DFT results

crystal, symmetry, case, experimental value, theory, remark, result
rhombohedral BaBiO3, R-3, "Zr substituting for Ba, 1 in 8", -, HSE06, -, calculated largest energy gap near the Fermi level 0.675 eV; calculated ε(lowest unoccupied) − ε(highest occupied) 0.000 eV
CsMg4Bi3, P4/mmm, "neutral Bi vacancy (4-fold site), 32-atom cell", -, HISS, "doubtful: the step to a band edge, which was taken from another method's bands, may not hold here", calculated largest energy gap near the Fermi level 0.512 eV
LiH2N, -, two-dimensional structure, -, HSEsol, -, calculated largest energy gap near the Fermi level 4.138 eV; calculated ε(lowest unoccupied) − ε(highest occupied) 4.138 eV
rhombohedral TlSnCl3 (thallium trichlorostannate), "R3c, #161", "neutral Tl vacancy, 30-atom simulation cell", -, PBEsol, "doubtful: the moment doesn't fit the electron count, so bands are partly filled on this k-mesh", calculated largest energy gap near the Fermi level 1.491 eV; calculated ε(lowest unoccupied) − ε(highest occupied) 0.000 eV
trigonal ordered ZnS0.5Te0.5, "P3m1, #156", -, ZnS0.5Te0.5 (alloy): band gap = 2.36 eV, HSE06, -, calculated largest energy gap near the Fermi level 1.258 eV; calculated ε(lowest unoccupied) − ε(highest occupied) 1.258 eV
Ra2CuInO4, P4/mmm, "Ga substituting for In, 1 in 4", -, r2SCAN0, -, calculated largest energy gap near the Fermi level 3.789 eV; calculated ε(lowest unoccupied) − ε(highest occupied) 3.789 eV
NbTeBr3, P2/c, "As substituting for Te, 1 in 8", -, LDA, doubtful, calculated largest energy gap near the Fermi level 0.296 eV
monoclinic YFe2O4, "P2/m, #10", "Ni at the Fe position, 1 out of 8", -, HSE06, doubtful: the cell's symmetry or starting geometry may have kept it from a lower structure, calculated largest energy gap near the Fermi level 0.568 eV; calculated ε(lowest unoccupied) − ε(highest occupied) 0.392 eV; cell spin magnetic moment 4 Bohr magnetons
monoclinic Na2CdSnO4, "P2/m, #10", "S at the O position (next to 1 Cd, 3 Na and 2 Sn), 1 out of 16", -, DD-r2SCANH, -, calculated largest energy gap near the Fermi level 4.022 eV; calculated ε(lowest unoccupied) − ε(highest occupied) 4.022 eV
monoclinic Ag4CdGe2S7, "Cc, #9", "Si at the S position (site 7 of 7), 1 out of 14", -, PBE0, -, calculated largest energy gap near the Fermi level 2.172 eV; calculated ε(lowest unoccupied) − ε(highest occupied) 2.172 eV
Sr2GeS4, P21/m, "Lu substituting for Sr (site 2 of 2), 1 in 8", -, SCAN0, doubtful, calculated largest energy gap near the Fermi level 1.815 eV; calculated ε(lowest unoccupied) − ε(highest occupied) 1.815 eV
spinel GeCu2O4, "I4_1/amd, #141", -, "ordered moment = 0.89 μB (for Cu, 2 K, neutron powder diffraction)", TPSSh, not the ground state, calculated largest energy gap near the Fermi level 1.578 eV; calculated ε(lowest unoccupied) − ε(highest occupied) 1.578 eV; maximum site-projected spin moment 0.684 Bohr magnetons